Computed values

Calculations on PrSn₂ [Cmmm] with r2SCAN (remark: metallic, and in good metals electrons carry most of the heat) yield a κ_e (Wiedemann–Franz, 300 K) of 24 W/(m K), a bulk modulus divided by modulus of rigidity of 1.81, a longitudinal sound velocity of 3.62 km s⁻¹, a v_t of 2.04 km s⁻¹, an average acoustic velocity of 2.27 km s⁻¹, a Debye temperature of 221 K and a minimum lattice thermal conductivity κ_min of 0.46 W/(m K).

Calculations on CaCo2GeP [I4mm] with r2SCAN (remark: metallic, and in good metals electrons carry most of the heat) yield a κ_e (Wiedemann–Franz, 300 K) of 37 W/(m K), a bulk modulus divided by modulus of rigidity of 1.32, a longitudinal sound velocity of 5.88 km s⁻¹, a v_t of 3.61 km s⁻¹, an average acoustic velocity of 3.98 km s⁻¹, a Debye temperature of 481 K and a minimum lattice thermal conductivity κ_min of 1.2 W/(m K).

In the lab, CuAl2 (I4/mcm) shows a Debye temperature of 402 K (single crystal, from elastic constants, pulse-echo-overlap elastic constants at 4.2 K). Calculations on fluorite-type CuAl₂ with r2SCAN (remark: metallic, and in good metals electrons carry most of the heat) yield a κ_e (Wiedemann–Franz, 300 K) of 180 W/(m K), a bulk modulus divided by modulus of rigidity of 1.73, a longitudinal sound velocity of 6.79 km s⁻¹, a v_t of 3.88 km s⁻¹, an average acoustic velocity of 4.31 km s⁻¹, a Debye temperature of 512 K and a minimum lattice thermal conductivity κ_min of 1.3 W/(m K).

With r2SCAN, we obtain for Cr2AlB2 [Cmmm] (remark: metallic, and in good metals electrons carry most of the heat) a Wiedemann–Franz estimate of the electron thermal conductivity in PBEsol at 300 K of 78 W/(m K), a bulk modulus divided by modulus of rigidity of 1.13, a longitudinal sound velocity of 9.13 km s⁻¹, a v_t of 5.81 km s⁻¹, an average acoustic velocity of 6.39 km s⁻¹, a Debye temperature of 901 K and a minimum lattice thermal conductivity κ_min of 2.6 W/(m K).

Calculations on La5AlTe4 [I4/m] with r2SCAN+rVV10 (remark: metallic, and in good metals electrons carry most of the heat) yield a κ_e at 300 K (Wiedemann–Franz, r2SCAN) of 18 W/(m K), a bulk modulus divided by modulus of rigidity of 1.92, a longitudinal sound velocity of 3.95 km s⁻¹, a v_t of 2.19 km s⁻¹, an average acoustic velocity of 2.44 km s⁻¹, a Debye temperature of 224 K and a minimum lattice thermal conductivity κ_min of 0.44 W/(m K).

Calculations on CaLaAuIn [F-43m] with r2SCAN (remark: metallic, and in good metals electrons carry most of the heat) yield a κ_e (Wiedemann–Franz, 300 K) of 14 W/(m K), a bulk modulus divided by modulus of rigidity of 3.12, a longitudinal sound velocity of 3.23 km s⁻¹, a v_t of 1.53 km s⁻¹, an average acoustic velocity of 1.72 km s⁻¹, a Debye temperature of 170 K and a minimum lattice thermal conductivity κ_min of 0.38 W/(m K).

Calculations on Ca₂YZn₃ [P4/mmm] with r2SCAN (remark: metallic, and in good metals electrons carry most of the heat) yield a κ_e (Wiedemann–Franz, 300 K) of 27 W/(m K), a bulk modulus divided by modulus of rigidity of 1.56, a longitudinal sound velocity of 4.39 km s⁻¹, a v_t of 2.58 km s⁻¹, an average acoustic velocity of 2.86 km s⁻¹, a Debye temperature of 296 K and a minimum lattice thermal conductivity κ_min of 0.64 W/(m K).

With r2SCAN, we obtain for YNiAl [P-62m] (remark: metallic, and in good metals electrons carry most of the heat) a κ_e (Wiedemann–Franz, 300 K) of 19 W/(m K), a bulk modulus divided by modulus of rigidity of 2.62, a longitudinal sound velocity of 5.27 km s⁻¹, a v_t of 2.65 km s⁻¹, an average acoustic velocity of 2.97 km s⁻¹, a Debye temperature of 338 K and a minimum lattice thermal conductivity κ_min of 0.86 W/(m K).

Calculations on BaAg₂Ge₂ [I4/mmm] with r2SCAN (remark: metallic, and in good metals electrons carry most of the heat) yield a κ_e (Wiedemann–Franz, 300 K) of 43 W/(m K), a bulk modulus divided by modulus of rigidity of 1.83, a longitudinal sound velocity of 3.92 km s⁻¹, a v_t of 2.20 km s⁻¹, an average acoustic velocity of 2.45 km s⁻¹, a Debye temperature of 256 K and a minimum lattice thermal conductivity κ_min of 0.57 W/(m K).

With r2SCAN, we obtain for Sc₃Ir₄Al [Pmmm] (remark: metallic, and in good metals electrons carry most of the heat) a κ_e (Wiedemann–Franz, 300 K) of 120 W/(m K), a bulk modulus divided by modulus of rigidity of 2.03, a longitudinal sound velocity of 5.12 km s⁻¹, a v_t of 2.79 km s⁻¹, an average acoustic velocity of 3.12 km s⁻¹, a Debye temperature of 370 K and a minimum lattice thermal conductivity κ_min of 0.95 W/(m K).

With r2SCAN, we obtain for ordered Hf₂In₀.₅Ga₀.₅N [P-6m2] (remark: metallic, and in good metals electrons carry most of the heat) a κ_e (Wiedemann–Franz, 300 K) of 26 W/(m K), a bulk modulus divided by modulus of rigidity of 1.55, a longitudinal sound velocity of 5.04 km s⁻¹, a v_t of 2.97 km s⁻¹, an average acoustic velocity of 3.29 km s⁻¹, a Debye temperature of 388 K and a minimum lattice thermal conductivity κ_min of 0.96 W/(m K).

Calculations on MgRh3B [Pm-3m] with r2SCAN (remark: metallic, and in good metals electrons carry most of the heat) yield a κ_e (Wiedemann–Franz, 300 K) of 35 W/(m K), a bulk modulus divided by modulus of rigidity of 1.85, a longitudinal sound velocity of 6.30 km s⁻¹, a v_t of 3.53 km s⁻¹, an average acoustic velocity of 3.93 km s⁻¹, a Debye temperature of 492 K and a minimum lattice thermal conductivity κ_min of 1.3 W/(m K).

Calculations on ordered Hf₀.₅Zr₀.₅PdCuAl [P-4m2] with r2SCAN (remark: metallic, and in good metals electrons carry most of the heat) yield a κ_e (Wiedemann–Franz, 300 K) of 20 W/(m K), a bulk modulus divided by modulus of rigidity of 3.93, a longitudinal sound velocity of 4.86 km s⁻¹, a v_t of 2.12 km s⁻¹, an average acoustic velocity of 2.39 km s⁻¹, a Debye temperature of 284 K and a minimum lattice thermal conductivity κ_min of 0.81 W/(m K).

Calculations on MoRh₆Sn [P4/mmm] with r2SCAN (remark: metallic, and in good metals electrons carry most of the heat) yield a κ_e (Wiedemann–Franz, 300 K) of 43 W/(m K), a bulk modulus divided by modulus of rigidity of 1.93, a longitudinal sound velocity of 5.98 km s⁻¹, a v_t of 3.31 km s⁻¹, an average acoustic velocity of 3.69 km s⁻¹, a Debye temperature of 450 K and a minimum lattice thermal conductivity κ_min of 1.2 W/(m K).

With r2SCAN, we obtain for TaRhIrZn [I-4m2] (remark: metallic, and in good metals electrons carry most of the heat) a κ_e (Wiedemann–Franz, 300 K) of 63 W/(m K), a bulk modulus divided by modulus of rigidity of 2.49, a longitudinal sound velocity of 5.06 km s⁻¹, a v_t of 2.59 km s⁻¹, an average acoustic velocity of 2.90 km s⁻¹, a Debye temperature of 353 K and a minimum lattice thermal conductivity κ_min of 0.95 W/(m K).

Calculations on Co3Ga2Ge [Cmmm] with r2SCAN (remark: metallic, and in good metals electrons carry most of the heat) yield a Wiedemann–Franz estimate of the electron thermal conductivity in PBEsol at 300 K of 67 W/(m K), a bulk modulus divided by modulus of rigidity of 2.35, a longitudinal sound velocity of 5.63 km s⁻¹, a v_t of 2.93 km s⁻¹, an average acoustic velocity of 3.28 km s⁻¹, a Debye temperature of 430 K and a minimum lattice thermal conductivity κ_min of 1.2 W/(m K).

With r2SCAN, we obtain for HoCd3 [Cmcm] (remark: metallic, and in good metals electrons carry most of the heat) a κ_e (Wiedemann–Franz, 300 K) of 40 W/(m K), a bulk modulus divided by modulus of rigidity of 2.33, a longitudinal sound velocity of 3.35 km s⁻¹, a v_t of 1.75 km s⁻¹, an average acoustic velocity of 1.96 km s⁻¹, a Debye temperature of 205 K and a minimum lattice thermal conductivity κ_min of 0.47 W/(m K).

Calculations on TiCoAl₂ [P4/mmm] with r2SCAN (remark: metallic, and in good metals electrons carry most of the heat) yield a κ_e (Wiedemann–Franz, 300 K) of 49 W/(m K), a bulk modulus divided by modulus of rigidity of 1.40, a longitudinal sound velocity of 7.18 km s⁻¹, a v_t of 4.34 km s⁻¹, an average acoustic velocity of 4.80 km s⁻¹, a Debye temperature of 596 K and a minimum lattice thermal conductivity κ_min of 1.5 W/(m K).

With r2SCAN, we obtain for LaAu₂ [P6/mmm] (remark: metallic, and in good metals electrons carry most of the heat) a κ_e (Wiedemann–Franz, 300 K) of 23 W/(m K), a bulk modulus divided by modulus of rigidity of 5.15, a longitudinal sound velocity of 2.95 km s⁻¹, a v_t of 1.16 km s⁻¹, an average acoustic velocity of 1.31 km s⁻¹, a Debye temperature of 135 K and a minimum lattice thermal conductivity κ_min of 0.35 W/(m K).

With r2SCAN, we obtain for Nb₂PtAl₃ [P6₃/mmc] (remark: metallic, and in good metals electrons carry most of the heat) a κ_e (Wiedemann–Franz, 300 K) of 43 W/(m K), a bulk modulus divided by modulus of rigidity of 1.58, a longitudinal sound velocity of 6.35 km s⁻¹, a v_t of 3.72 km s⁻¹, an average acoustic velocity of 4.12 km s⁻¹, a Debye temperature of 491 K and a minimum lattice thermal conductivity κ_min of 1.2 W/(m K).

Calculations on LaY₄Al₅ [P4/mmm] with r2SCAN (remark: metallic, and in good metals electrons carry most of the heat) yield a Wiedemann–Franz estimate of the electron thermal conductivity in PBEsol at 300 K of 19 W/(m K), a bulk modulus divided by modulus of rigidity of 1.71, a longitudinal sound velocity of 5.07 km s⁻¹, a v_t of 2.90 km s⁻¹, an average acoustic velocity of 3.23 km s⁻¹, a Debye temperature of 332 K and a minimum lattice thermal conductivity κ_min of 0.72 W/(m K).

Calculations on Pd₃Te₂ [Cmcm] with r2SCAN (remark: metallic, and in good metals electrons carry most of the heat) yield a κ_e (Wiedemann–Franz, 300 K) of 19 W/(m K), a bulk modulus divided by modulus of rigidity of 4.42, a longitudinal sound velocity of 3.94 km s⁻¹, a v_t of 1.64 km s⁻¹, an average acoustic velocity of 1.86 km s⁻¹, a Debye temperature of 204 K and a minimum lattice thermal conductivity κ_min of 0.55 W/(m K).

Calculations on Nb₂GaC [R3m] with r2SCAN (remark: metallic, and in good metals electrons carry most of the heat) yield a κ_e (Wiedemann–Franz, 300 K) of 36 W/(m K), a bulk modulus divided by modulus of rigidity of 1.64, a longitudinal sound velocity of 6.66 km s⁻¹, a v_t of 3.86 km s⁻¹, an average acoustic velocity of 4.29 km s⁻¹, a Debye temperature of 525 K and a minimum lattice thermal conductivity κ_min of 1.4 W/(m K).

Calculations on Sc₂Rh₅ZnB₂ [P4/mbm] with r2SCAN (remark: metallic, and in good metals electrons carry most of the heat) yield a κ_e (Wiedemann–Franz, 300 K) of 20 W/(m K), a bulk modulus divided by modulus of rigidity of 2.27, a longitudinal sound velocity of 6.09 km s⁻¹, a v_t of 3.21 km s⁻¹, an average acoustic velocity of 3.58 km s⁻¹, a Debye temperature of 453 K and a minimum lattice thermal conductivity κ_min of 1.3 W/(m K).

Calculations on ZrAuGa [P-6m2] with r2SCAN (remark: metallic, and in good metals electrons carry most of the heat) yield a κ_e (Wiedemann–Franz, 300 K) of 13 W/(m K), a bulk modulus divided by modulus of rigidity of 1.98, a longitudinal sound velocity of 4.66 km s⁻¹, a v_t of 2.56 km s⁻¹, an average acoustic velocity of 2.85 km s⁻¹, a Debye temperature of 321 K and a minimum lattice thermal conductivity κ_min of 0.78 W/(m K).

Measurements on Y5Si3 (P63/mcm) find a Debye temperature of 348 K (calorimetric, low-temperature specific heat). With r2SCAN, we obtain for Y5Si3 [P63/mcm] (remark: metallic, and in good metals electrons carry most of the heat) a κ_e (Wiedemann–Franz, 300 K) of 5.5 W/(m K), a bulk modulus divided by modulus of rigidity of 1.32, a longitudinal sound velocity of 5.83 km s⁻¹, a v_t of 3.58 km s⁻¹, an average acoustic velocity of 3.95 km s⁻¹, a Debye temperature of 403 K and a minimum lattice thermal conductivity κ_min of 0.85 W/(m K).

Calculations on Zr₄O [Pm-3m] with r2SCAN (remark: metallic, and in good metals electrons carry most of the heat) yield a κ_e (Wiedemann–Franz, 300 K) of 36 W/(m K), a bulk modulus divided by modulus of rigidity of 1.94, a longitudinal sound velocity of 5.73 km s⁻¹, a v_t of 3.17 km s⁻¹, an average acoustic velocity of 3.53 km s⁻¹, a Debye temperature of 395 K and a minimum lattice thermal conductivity κ_min of 0.95 W/(m K).

Calculations on TiGeSi [Fdd2] with r2SCAN (remark: metallic, and in good metals electrons carry most of the heat) yield a κ_e (Wiedemann–Franz, 300 K) of 55 W/(m K), a bulk modulus divided by modulus of rigidity of 1.26, a longitudinal sound velocity of 7.07 km s⁻¹, a v_t of 4.39 km s⁻¹, an average acoustic velocity of 4.84 km s⁻¹, a Debye temperature of 586 K and a minimum lattice thermal conductivity κ_min of 1.5 W/(m K).

Calculations on V₆MoRu [Amm2] with r2SCAN (remark: metallic, and in good metals electrons carry most of the heat) yield a κ_e (Wiedemann–Franz, 300 K) of 35 W/(m K), a bulk modulus divided by modulus of rigidity of 4.11, a longitudinal sound velocity of 6.19 km s⁻¹, a v_t of 2.65 km s⁻¹, an average acoustic velocity of 3.00 km s⁻¹, a Debye temperature of 375 K and a minimum lattice thermal conductivity κ_min of 1.1 W/(m K).

Calculations on Pu2C3-type Th₂C₃ with r2SCAN (remark: metallic, and in good metals electrons carry most of the heat) yield a κ_e (Wiedemann–Franz, 300 K) of 5.7 W/(m K), a bulk modulus divided by modulus of rigidity of 1.74, a longitudinal sound velocity of 5.02 km s⁻¹, a v_t of 2.86 km s⁻¹, an average acoustic velocity of 3.18 km s⁻¹, a Debye temperature of 378 K and a minimum lattice thermal conductivity κ_min of 0.95 W/(m K).

In the lab, V (Im-3m) shows a longitudinal speed of sound of 6000 m/s (bcc), a transverse speed of sound of 2.785 km/s (polycrystal, ultrasonic) and a Debye temperature of 390 K (bcc, mean value). With r2SCAN, we obtain for V [Im-3m] (remark: metallic, and in good metals electrons carry most of the heat) a κ_e (Wiedemann–Franz, 300 K) of 26 W/(m K), a bulk modulus divided by modulus of rigidity of 6.46, a longitudinal sound velocity of 6.06 km s⁻¹, a v_t of 2.17 km s⁻¹, an average acoustic velocity of 2.46 km s⁻¹, a Debye temperature of 310 K and a minimum lattice thermal conductivity κ_min of 1.0 W/(m K).

Calculations on Zr₄RuPd [P4/mmm] with r2SCAN (remark: metallic, and in good metals electrons carry most of the heat) yield a κ_e (Wiedemann–Franz, 300 K) of 22 W/(m K), a bulk modulus divided by modulus of rigidity of 2.38, a longitudinal sound velocity of 5.11 km s⁻¹, a v_t of 2.65 km s⁻¹, an average acoustic velocity of 2.97 km s⁻¹, a Debye temperature of 328 K and a minimum lattice thermal conductivity κ_min of 0.80 W/(m K).